Computed values

1. trirutile Li2GeF6(101), 8.1 Å thick layer: HSE06 calculated band gap 8.89 eV
2. Sr2Pt2InSn3 [Cm], (010) surface, 11.1 Å film: r2SCAN calculated band gap 0.00 eV
3. cubic BaZrO3 [Pm-3m]: LAK calculated band gap 3.90 eV [lab value: band gap = 5.0 eV (perovskite, powder, optical spectroscopy)]
4. La4AuBr5 [C2/m], (010) surface, 4.1 Å film: HSEsol (remark: doubtful: the gap is so narrow that the bands may be crossed or inverted) calculated band gap 0.06 eV
5. Sr3PtAl2InSn2 [Amm2]: LDA (VWN) calculated band gap 0.00 eV
6. YPt4Ge(001) [Pmma], 13.7 Å thick layer: HISS calculated band gap 0.00 eV
7. Cu3Au-type MnPd3(111), 8.9 Å thick layer: HSE06 calculated band gap 0.00 eV
8. LaFeGe2 [P21/m]: HSE06 calculated band gap 0.00 eV
9. Zr2Ru3NiSi3 [Amm2]: PBEsol calculated band gap 0.00 eV
10. ScSbO4 [Cmmm]: PBEsol calculated band gap 1.60 eV
11. Co3B(100) [Pnma], 10.2 Å thick layer: HSE06 calculated band gap 0.00 eV [lab value: bulk Co3B (Pnma): band gap = 0 eV (a metal, no gap)]
12. Ca5LaN4(010) [C2/m], 7.2 Å thick layer: HSE06 calculated band gap 0.00 eV
13. BaTaO3 [Pm-3m]: HSE06 calculated band gap 0.00 eV
14. Pd4Al(001) [P213], 9.9 Å thick layer: HISS calculated band gap 0.00 eV
15. Al2GaP2As(010) [Imm2], 3.9 Å thick layer: HSE06@PBE calculated band gap 2.78 eV
16. Au2Sn2Sb(010) [Cmc21], 18.8 Å thick layer: HSE12s calculated band gap 0.00 eV
17. Pb6S2TeSe3 [Cm]: PBEsol calculated band gap 0.26 eV
18. Ni5Co6 [C2/m]: HSE06 calculated band gap 0.00 eV
19. V4WRu(100) [Cmmm], 10.5 Å thick layer: HSE06 calculated band gap 0.00 eV
20. CoNiCu4 [R-3m]: r2SCAN calculated band gap 0.00 eV
21. W2Ru4IrPt [Amm2]: HSE06 calculated band gap 0.00 eV
22. Hg3S2Te(010) [Cc], 19.4 Å thick layer: HSE06 calculated band gap 0.74 eV
23. YInO3 [Pnma], (001) surface, 10.9 Å film: HSE06 calculated band gap 3.37 eV [lab value: bulk YInO3 (P63cm): band gap = 3.8 eV (powder, diffuse reflectance edge)]
24. Ti2MoAu [P4/mmm], (110) surface, 9.1 Å film: PBEsol calculated band gap 0.00 eV